DFT results

HfTi2NbN4 (Pmm2), at 4.5 GPa / DFT-PBE / unit-cell parameter a 3.064 Å / b lattice parameter 4.367 Å / cell length c 6.163 Å / ρ_calc 8.520 g/cm3 / average nearest-neighbor distance ⟨d_NN⟩ 2.137 Å / smallest first-neighbour distance of niobium 2.176 Å
BaIr2P2 (I4/mmm) / DFT-PBEsol / unit-cell parameter a 3.940 Å / cell length c 12.52 Å / ρ_calc 9.976 g/cm3 / average nearest-neighbor distance ⟨d_NN⟩ 2.552 Å [experiment: a = 3.946, c = 12.572 Å (ThCr2Si2-type tetragonal, ceramic, 300 K, powder XRD)]
WNbAl10 (P312), -1% uniaxial strain along [0001] / DFT-PBEsol / unit-cell parameter a 4.931 Å / cell length c 8.843 Å / ρ_calc 4.873 g/cm3 / average nearest-neighbor distance ⟨d_NN⟩ 2.742 Å / smallest first-neighbour distance of tungsten 2.730 Å / distance from W to its farthest first-shell neighbor 2.847 Å
rhombohedral GeTe, +1.5% biaxial strain parallel to (0001) / DFT-PBEsol / unit-cell parameter a 4.225 Å / cell length c 10.34 Å / ρ_calc 6.238 g/cm3 / average nearest-neighbor distance ⟨d_NN⟩ 2.851 Å / smallest first-neighbour distance of germanium 2.851 Å / distance from Ge to its farthest first-shell neighbor 3.137 Å [experiment: unstrained GeTe (R3m): density = 6.14 g/cm³; unstrained GeTe (rhombohedral, R3m): a = 4.156, c = 10.663 Å (hexagonal axes)]
CdI2-type FeI2 / rev-vdW-DF2 / unit-cell parameter a 3.959 Å / cell length c 6.626 Å / ρ_calc 5.717 g/cm3 / average nearest-neighbor distance ⟨d_NN⟩ 2.801 Å / smallest first-neighbour distance of iron 2.801 Å / distance from Fe to its farthest first-shell neighbor 2.801 Å [experiment: a = 4.05 Å (CdI2 type), density = 5315 kg/m³ (hexagonal, 298 K)]
MgB2F8 (P-3m1) / PBE+D3(BJ) / unit-cell parameter a 5.150 Å / ρ_calc 2.452 g/cm3 / average nearest-neighbor distance ⟨d_NN⟩ 1.457 Å
RuNi6Al (P4/mmm), +1.6% uniaxial strain along [110] / DFT-PBE / unit-cell parameter a 5.086 Å / cell length c 3.594 Å / ρ_calc 8.579 g/cm3 / average nearest-neighbor distance ⟨d_NN⟩ 2.526 Å / smallest first-neighbour distance of nickel 2.523 Å / distance from Ni to its farthest first-shell neighbor 2.564 Å
ordered Cd0.25Hg0.25Zn0.5Te (I-4), +1.5% [110] uniaxial strain / DFT-PBEsol / unit-cell parameter a 6.344 Å / cell length c 12.37 Å / ρ_calc 6.365 g/cm3 / average nearest-neighbor distance ⟨d_NN⟩ 2.678 Å / smallest first-neighbour distance of zinc 2.633 Å / distance from Zn to its farthest first-shell neighbor 2.641 Å
GeSi3C3Sn (P3m1) / rVV10 / unit-cell parameter a 3.115 Å / cell length c 13.93 Å / ρ_calc 4.420 g/cm3 / average nearest-neighbor distance ⟨d_NN⟩ 2.026 Å
GeTa2C2Sn (P3m1) / DFT (LDA) / unit-cell parameter a 3.359 Å / cell length c 10.05 Å / ρ_calc 9.759 g/cm3 / average nearest-neighbor distance ⟨d_NN⟩ 2.153 Å / smallest first-neighbour distance of carbon 2.018 Å / distance from C to its farthest first-shell neighbor 2.117 Å
scandium sodium fluoride ScNaF4 (R-3m), +1.6% [0001] uniaxial strain / DFT-PBE / unit-cell parameter a 3.764 Å / cell length c 18.77 Å / ρ_calc 3.114 g/cm3 / average nearest-neighbor distance ⟨d_NN⟩ 2.155 Å / smallest first-neighbour distance of fluorine 2.014 Å / distance from F to its farthest first-shell neighbor 2.663 Å
HfZrCN (R3m), -1% biaxial strain parallel to (0001) / DFT-PBE / unit-cell parameter a 3.237 Å / cell length c 16.14 Å / ρ_calc 10.06 g/cm3 / average nearest-neighbor distance ⟨d_NN⟩ 2.289 Å / smallest first-neighbour distance of hafnium 2.277 Å / distance from Hf to its farthest first-shell neighbor 2.295 Å
GeSb2S2Te2 (R3m) / rev-vdW-DF2 / unit-cell parameter a 4.074 Å / cell length c 39.43 Å / ρ_calc 5.585 g/cm3 / average nearest-neighbor distance ⟨d_NN⟩ 2.834 Å / smallest first-neighbour distance of tellurium 2.957 Å / distance from Te to its farthest first-shell neighbor 3.278 Å
Mn-Fe-Pt-Pd compound MnFe3Pt2Pd2 (Pmmm) / DFT-PBEsol / unit-cell parameter a 3.648 Å / b lattice parameter 3.876 Å / cell length c 7.635 Å / ρ_calc 12.70 g/cm3 / average nearest-neighbor distance ⟨d_NN⟩ 2.609 Å / smallest first-neighbour distance of manganese 2.577 Å
NaSb (P4/mmm), -1% biaxial strain in the (001) plane / DFT-PBEsol / unit-cell parameter a 3.205 Å / cell length c 4.825 Å / ρ_calc 4.849 g/cm3 / average nearest-neighbor distance ⟨d_NN⟩ 3.205 Å / smallest first-neighbour distance of antimony 3.205 Å / distance from Sb to its farthest first-shell neighbor 3.310 Å [experiment: unstrained NaSb (monoclinic, P21/c): density = 4.03 g/cm³ (calculated density)]
WMoO6, sheet / DFT-r2SCAN / unit-cell parameter a 3.707 Å / b lattice parameter 3.822 Å / average nearest-neighbor distance ⟨d_NN⟩ 1.776 Å / z_max − z_min of the atomic positions 6.347 Å / smallest first-neighbour distance of molybdenum 1.669 Å / distance from Mo to its farthest first-shell neighbor 2.091 Å
hafnium vanadium oxide HfVO4 (Pc) / DFT-PBE / unit-cell parameter a 4.915 Å / b lattice parameter 4.933 Å / cell length c 5.354 Å / ρ_calc 7.552 g/cm3 / average nearest-neighbor distance ⟨d_NN⟩ 1.911 Å / lattice parameter β (conventional cell) 96.26 °
cadmium tin antimonide CdSnSb2 (P3m1), +2% [0001] uniaxial strain / DFT-PBEsol / unit-cell parameter a 4.574 Å / cell length c 7.618 Å / ρ_calc 5.710 g/cm3 / average nearest-neighbor distance ⟨d_NN⟩ 2.791 Å / smallest first-neighbour distance of cadmium 2.728 Å / distance from Cd to its farthest first-shell neighbor 2.914 Å
Ca-Ga compound CaGa2 (P6/mmm) / DFT-PBEsol / unit-cell parameter a 4.329 Å / cell length c 3.937 Å / ρ_calc 4.665 g/cm3 / average nearest-neighbor distance ⟨d_NN⟩ 2.727 Å [experiment: a = 4.31, c = 4.31 Å (AlB2 type)]
Pd-Cu-In-Bi compound PdCu3InBi (P-6m2), P = 2 GPa / DFT-r2SCAN / unit-cell parameter a 4.558 Å / cell length c 5.582 Å / ρ_calc 10.27 g/cm3 / average nearest-neighbor distance ⟨d_NN⟩ 2.598 Å / smallest first-neighbour distance of bismuth 2.632 Å / distance from Bi to its farthest first-shell neighbor 3.042 Å
MnFe2 (C2/m), +2.4% uniaxial strain along [001] / DFT-PBEsol / unit-cell parameter a 7.791 Å / b lattice parameter 3.412 Å / cell length c 2.521 Å / ρ_calc 8.669 g/cm3 / average nearest-neighbor distance ⟨d_NN⟩ 2.429 Å / smallest first-neighbour distance of manganese 2.457 Å
1T-LiVS2 / DFT (LDA) / unit-cell parameter a 3.239 Å / cell length c 6.102 Å / ρ_calc 3.655 g/cm3 / average nearest-neighbor distance ⟨d_NN⟩ 2.381 Å [experiment: a = 3.38, c = 6.138 Å (diffraction)]
Zn3SeTe2 (P3m1) / DFT-PBEsol / unit-cell parameter a 4.197 Å / cell length c 10.26 Å / ρ_calc 5.627 g/cm3 / average nearest-neighbor distance ⟨d_NN⟩ 2.533 Å
SbSI (Pnma), +2% biaxial strain in the (001) plane / PBE+D3(BJ) / unit-cell parameter a 8.602 Å / b lattice parameter 4.138 Å / cell length c 9.946 Å / ρ_calc 5.267 g/cm3 / average nearest-neighbor distance ⟨d_NN⟩ 2.705 Å / smallest first-neighbour distance of antimony 2.498 Å [experiment: SbSI (Pnma): a = 8.533, b = 4.104, c = 10.142 Å (powder, 300 K, synchrotron XRD, on the paper's own axes); unstrained SbSI (Pnma): density = 5.33 g/cm³ (308 K, X-ray)]